Simulation summary

B₃P₂Sb (space group Imm2), pressurized to 2 GPa; AM05; volume: 13.4 Å³/atom
PdPt₂Bi₂ (space group R3̄m), -1% equibiaxial strain in (0001); OFR2; volume: 20.8 Å³/atom
Cd₄PbS₃Te₂ (space group R3m); LDA; volume: 29.6 Å³/atom
Sc3Al2N5 (space group R-3m), +2% biaxial strain in the (0001) plane; GGA-PBEsol; volume: 10.3 Å³/atom
ordered CsCuClI₀.₅Br₀.₅ (space group Amm2), ε_[001] = +4.5%, uniaxial; GGA-PBEsol; volume: 30.9 Å³/atom
HIrS₂ (space group P3m1); r²SCAN; volume: 15.7 Å³/atom
ordered In₀.₅Ga₀.₅Sb₀.₇₅As₀.₂₅ (space group P4mm); GGA-PBEsol; volume: 24.2 Å³/atom
VCr3 (space group Immm); HSE; volume: 11.5 Å³/atom
Cs₃Ga₃Sb₂AsH₃ (space group R3); PET-MAD-S 1.6 (machine-learned potential); volume: 26.8 Å³/atom
ordered Ga₀.₇₅Al₀.₂₅P (space group P4̄m2), +1.5% equibiaxial strain in (001); GGA-PBEsol; volume: 20.5 Å³/atom
C5N4 (space group R3c); HSE06+D3; volume: 15.0 Å³/atom
ordered KC₂N₂I₀.₅Br₀.₅ (space group C2/m); AM05; volume: 26.3 Å³/atom
LuGa2Ge2 (space group I4/mmm); GGA-PBEsol; volume: 19.7 Å³/atom
RaAuSeF (space group P4/nmm); PET-MAD-S 1.6 (machine-learned potential); volume: 24.3 Å³/atom
Rb₂K₂OBr₂ (space group I4/mmm); revTPSS; volume: 34.4 Å³/atom
Cu3MoAs2 (space group P-4m2); r²SCAN+rVV10; volume: 14.5 Å³/atom
In₂NAs (space group P4̄m2), -1.6% equibiaxial strain in (001); r²SCAN; volume: 21.1 Å³/atom
BaSr3Zn4In4 (space group Pm); PET-OMAD-S (machine-learned potential); volume: 26.2 Å³/atom
LaAuO (space group P4/nmm); HSE; volume: 20.8 Å³/atom
Ir₆Zn₃ZrAl₂ (space group Immm); HISS; volume: 14.0 Å³/atom
NbMoPd (space group P4/nmm), +1% equibiaxial strain in (001); CHGNet 0.3.0 (machine-learned potential); volume: 16.6 Å³/atom
ordered GaP₀.₂Sb₀.₈ (space group Imm2); PET-MAD-S 1.6 (machine-learned potential); volume: 27.0 Å³/atom
MgCuNiAl (space group F-43m); HISS; volume: 13.3 Å³/atom
ZrAl3-type Pd3In (space group I4/mmm), +1% biaxial strain in the (100) plane; HSE; volume: 16.1 Å³/atom
ZnTl₂ (space group I4/mcm); LDA; volume: 22.8 Å³/atom
NbVO₅ (space group Pmn2₁); MACE-MPA-0+D3(BJ) (machine-learned potential); volume: 13.5 Å³/atom
AlSe (space group Fm3̄m); r²SCAN+D3(BJ); volume: 19.6 Å³/atom
ordered Cd₀.₇₅Hg₀.₂₅S (space group R3m); GGA-PBEsol; volume: 24.9 Å³/atom
BaScTe₂F (space group P4/mmm); PET-MAD-S 1.6 (machine-learned potential); volume: 28.6 Å³/atom
SrRuNiO₆ (space group P312); HSE; volume: 12.8 Å³/atom
cristobalite-type BPO₄ (space group I4̄), pressurized to 8 GPa; PET-OMAD-S (machine-learned potential); volume: 9.5 Å³/atom; vs experimental value: BPO4 (I-4) at ambient pressure: volume = 10.38 Å³/atom (diffraction)
CuTi₂As₃ (space group P4̄m2); PET-OMat-S (machine-learned potential); volume: 16.3 Å³/atom